Calculated properties

| Crystal | Space group | System | Method | Remark | Result | observed |
|---|---|---|---|---|---|---|
| Ga3AlPAs3 | Pmm2 | - | r2SCAN meta-GGA | - | volume 22 Å³/atom | - |
| TiCuAl | Immm | on the lattice of TiAuAl | AM05 | - | density of states within about 0.2 eV of the Fermi level 0.942 states/eV per atom | - |
| BiLaO2I2 | P4mm, tetragonal | - | PET-OMAD-S (machine-learned potential) | without LO-TO splitting | highest zone-center phonon 453 cm-1 | - |
| B5N3Sb2 | Imm2 | - | r2SCAN meta-GGA | - | reflectance at 589 nm 62.03 %; extinction coefficient at 589 nm 2.930; refractive index at 193 nm 1.802; extinction coefficient at 193 nm 1.817 | - |
| BiAlCu | P6_3mc, hexagonal | - | PET-OMAD-S (machine-learned potential) | - | bulk modulus 60 GPa | - |
| rock salt SrO | - | -2.4% uniaxial strain along [111] | r2SCAN meta-GGA | - | lattice constant a 5.141 Å; density 5.068 g/cm³; mean distance to the nearest neighbour 2.571 Å; shortest distance from O to its first shell of neighbours 2.571 Å; longest distance from O to its first shell of neighbours 2.571 Å; mean transverse strain 0.640 % | unstrained SrO (cubic, Fm-3m): density 5.05 g/cm³; unstrained SrO (rock salt, Fm-3m): a = 5.14 Å (298 K) |
| WCaO4 | I4_1/a, tetragonal | - | HSE06 hybrid DFT | - | calculated band gap 5.8 eV | - |
| θ-Al2O3 | C2/m | +2.4% uniaxial strain along [100] | HSE06 hybrid DFT | - | calculated band gap 6.5 eV | unstrained Al2O3 (θ, C2/m): band gap 7.4 eV |
| Ruddlesden-Popper SnBa2O4 | I4/mmm, tetragonal | +1.6% biaxial strain in the (001) plane, other dimensions held | GGA-PBEsol | - | energy relative to the unstrained cell 6.055 meV/atom; mean in-plane stress, positive in tension 3.579 GPa | - |
| AgScY2 | P4mm, tetragonal | - | DFT-LDA | - | volume 24 Å³/atom | - |
| ZrTiB4 | P6/mmm, hexagonal | - | GGA-PBEsol | without LO-TO splitting | highest zone-center phonon 849 cm-1 | - |
| Pt2AgB | P-3m1 | - | HSE12s | doubtful: it relaxed to a cell whose proportions differ from the given one's by over 8% | calculated band gap 0.0 eV | - |
| Al2CuRu3 | P3m1, trigonal | on the lattice of Ag3CuAl2 | r2SCAN meta-GGA | - | resistivity times mean free path, ρλ (along c) 34.47 10⁻¹⁶ Ω m² | - |
| Ga2GeSe | I-42d, tetragonal | - | MS-PBEl | - | hole mass (harmonic mean over directions) 0.085 m_e | - |
| PtRuZrSc | F-43m, cubic | +2% biaxial strain in the (001) plane | HSE06 hybrid DFT | - | lowest optical phonon at the zone centre (negative if imaginary) 108.2 cm⁻¹ | - |
| InGaSe2 | R3m, rhombohedral | - | WC | - | density of states within about 0.2 eV of the Fermi level 0.096 states/eV per atom | - |
| Ti2ZrB6 | R-3m, rhombohedral | on the lattice of Ti2GaB6 | HSE06 hybrid DFT | without LO-TO splitting | highest zone-center phonon 991 cm-1 | - |
| Ti4Ag | I4/mmm, tetragonal | +3% shear strain between [100] and [001] | EAM (force field) | without LO-TO splitting | highest zone-center phonon 273 cm-1 | - |
| Mg2Hg4TeSSe4 | C2/m | - | PET-MAD-S 1.6 (machine-learned potential) | - | bulk modulus 58 GPa | - |
| In2BiRbCl6 | R3, rhombohedral | - | HSE06 hybrid DFT | - | lowest optical phonon at the zone centre (negative if imaginary) 33.80 cm⁻¹ | - |
| TaMoN2 | P321 | - | PET-OMAD-S (machine-learned potential) | without LO-TO splitting | highest zone-center phonon 691 cm-1 | - |
| NbZrCN | Pmma, orthorhombic | - | DFT-LDA | - | density of states within about 0.2 eV of the Fermi level 0.245 states/eV per atom | - |
| Sn2AlGaRh4 | Pmmm, orthorhombic | - | r2SCAN meta-GGA | - | elastic Debye temperature 324.6 K | - |
| K2B2ZrO6 | R-3m, rhombohedral | - | r2SCAN meta-GGA | - | volume 13 Å³/atom | volume 12.83 Å³/atom (diffraction) |